DFT results

crystal, symmetry, system, method, remark, volume [Å³ per atom], measured
EuVS4, I41/amd, -, PBEsol, -, 24.4, -
Sc4In3N7, R-3m, R-3m order with 29% unlike pairs, vdW-DF, -, 12.6, -
Co4Pd3Ni, Amm2, -2% (001) biaxial strain, PET-OMat-S (machine-learned potential), -, 12.4, -
Ba2SmCu3O7, Pmmm, -1% (001) biaxial strain, PBEsol, -, 12.9, unstrained Ba2SmCu3O7 (Pmmm): volume = 13.57 Å³/atom (diffraction)
ordered GeS0.5Se0.5, Pmn21, +2.4% (010) biaxial strain, rev-vdW-DF2, -, 23.1, -
InSbTe3, R3m, +1% [11-20] uniaxial strain, PBE+D3(BJ), -, 30.9, -
Bi2Sc2Se3Te3, Cm, -, PBE+D3(BJ), -, 28.5, -
ScY2AlO6, R3, -, PBE, -, 12.4, -
tetragonal K2SnCl6, -, +3% [001] uniaxial strain, PBE, -, 30.4, unstrained K2SnCl6 (P4/mnc): volume = 27.61 Å³/atom (diffraction)
Sr2Mn2O5, Pbam, -0.75% biaxial strain in the (010) plane, MACE-MPA-0 (machine-learned potential), not the ground state, 13.2, unstrained Sr2Mn2O5 (Pbam): volume = 12.58 Å³/atom (diffraction)
InGa2PSb2, Imm2, +0.8% [100] uniaxial strain, SevenNet-0 (machine-learned potential), -, 28.7, -
Mg3BiPAs2, P-6m2, -, PET-OMAD-S+D3(BJ) (machine-learned potential), -, 28.2, -